With a search for hops corrected in HSE06 (with a learned potential, which alone relaxed some or all structures), we obtain for orthorhombic Cu2TiO3 (space group Pccm, no. 49) (ion: O, by: vacancy, directions: 1) an activation energy for oxygen migration by the vacancy mechanism along the most favourable path, calculated with HSE06 of 0.13 eV.
With DFT (r2SCAN), we obtain for Sc2IF5 (space group P4/mbm) a calculated VBM–CBM gap of 2.70 eV.
With DFT (r2SCAN), we obtain for cubic ZrTi3Ru4 (space group Im-3m, no. 229) a modulus of rigidity (G) of 109 GPa and a tensile modulus of 281 GPa.
Calculations on orthorhombic BeScB3O7(010) surface (space group C2221, no. 20) with DFT (r2SCAN) yield a specific surface energy of 1.04 J m-2.
With DFT (r2SCAN), we obtain for triclinic LaY(BO3)2 (space group P1, no. 1) a ΔEf of -3.32 eV atom⁻¹.
With r²SCAN+rVV10, we obtain for Rh2PtGeBi2 (space group P63/mmc) a calculated VBM–CBM gap of 0.00 eV.
Calculations on cubic TaO (space group Pm-3m, no. 221) with DFT-PBEsol yield a cell volume per atom of 12.3 Å^3/atom. In experiments on TaO (Fm-3m), the volume is 10.50 Å³/atom (diffraction).
Calculations on monoclinic Ag16Mg7PdSi8Se32 (space group Cm, no. 8) with HSEsol yield a cell volume per atom of 24.2 Å^3/atom.
With the study of a defect (r²SCAN, against HSE06's band edges, with one trapped carrier's self-interaction removed), we obtain for Ge on As's site in LaAsN2 (space group P21/c) a formation energy of the dopant with the Fermi level at midgap of 0.68 eV.
Calculations on GdB2C2 (space group P4/mbm) with DFT (r2SCAN) yield a modulus of rigidity (G) of 131 GPa and a tensile modulus of 316 GPa.
With DFT (r2SCAN), we obtain for orthorhombic Cd2SnGeN4 (space group Pmn21, no. 31) a cell volume per atom of 14.3 Å^3/atom.
Calculations on the (100) surface of Cs2(N3)I (space group I4/mmm) with r²SCAN+rVV10 yield a specific surface energy of 0.21 J m-2.
With DFT (r2SCAN), we obtain for orthorhombic RbKAl2Ta2O6F6 (space group Imm2, no. 44) a cell volume per atom of 14.4 Å^3/atom.
Calculations on trigonal V3(BO3)2 (space group P-31c, no. 163) with HSE06 (on a learned potential's structures, which DFT didn't relax again where its forces were small, with any size correction from that potential's own relaxations, and in HSE06's lattice) yield an Em (Cu_i, lowest-barrier path, HSE06) of 1.56 eV.
With r²SCAN+rVV10, we obtain for orthorhombic Cs2ZrSnTe4 (space group Pbcm, no. 57) a cell volume per atom of 37.6 Å^3/atom.
With DFT (r2SCAN), we obtain for rhombohedral LuAc2AlO6 (space group R-3, no. 148) a magnetic moment of 0.00 Bohr magnetons per atom.
With DFT (r2SCAN), we obtain for cubic BaO (space group F-43m, no. 216) a crystal density of 4.90 g/cc and a cohesive energy of 5.10 eV atom⁻¹. When BaO (Fm-3m) is measured, the cohesive energy is 983 kJ/mol (298.15 K, enthalpy of atomisation at 298 K). When BaO (cubic, Fm-3m) is measured, the density is 5.992 g/cm³ (single crystal, 298 K).
Calculations on AgTeO3 (space group R3) with DFT (r2SCAN) yield a magnetic moment of 0.00 Bohr magnetons per atom.
With r²SCAN+rVV10, we obtain for cubic KNa2Sb (space group Fm-3m, no. 225) a ΔEf of -0.60 eV atom⁻¹.
With G0W0 with spin-orbit coupling, we obtain for Tl2SnAs2O6 (space group P-3m1) a calculated VBM–CBM gap of 4.01 eV.
With DFT (r2SCAN), we obtain for the (100) surface of K4SnSe4 (space group Pnma) a specific surface energy of 0.21 J m-2.
Calculations on triclinic GeNb2Te4 (space group P-1, no. 2) with r²SCAN+rVV10 yield a cell volume per atom of 26.4 Å^3/atom.
With DFT (r2SCAN), we obtain for cubic NbCu3Po4 (space group P-43m, no. 215) a crystal density of 8.20 g/cc and a cohesive energy of 3.46 eV atom⁻¹.
Calculations on YBiS3 (space group P213) with r²SCAN+rVV10 yield a crystal density of 4.96 g/cc, a formation energy with respect to competing phases of 72 meV/atom and a cohesive energy of 4.58 eV atom⁻¹.